CsIO3 [R3m]
functional: HSE06+D3
volume: 19.7 Å³ per atom
experiment: volume = 20.37 Å³/atom (296 K, diffraction)

scheelite-type BaWO4 [I41/a]
functional: r²SCAN+D3
highest phonon at Γ with LO-TO splitting: 940 cm⁻¹

rocksalt EuTe
functional: r²SCAN+D3
isotropic shear modulus: 26.5 GPa
isotropic Young's modulus: 64.3 GPa
isotropic Poisson's ratio: 0.212
elastic constant C11: 102 GPa
elastic constant C12: 4.7 GPa
elastic constant C13: 4.7 GPa
experiment: C11 = 93.6 GPa (single crystal, 77.6 K, ultrasonic velocities), C12 = 6.7 GPa (77.6 K)

CaZn2N2 [P-3m1]
functional: HSE
volume: 12.3 Å³ per atom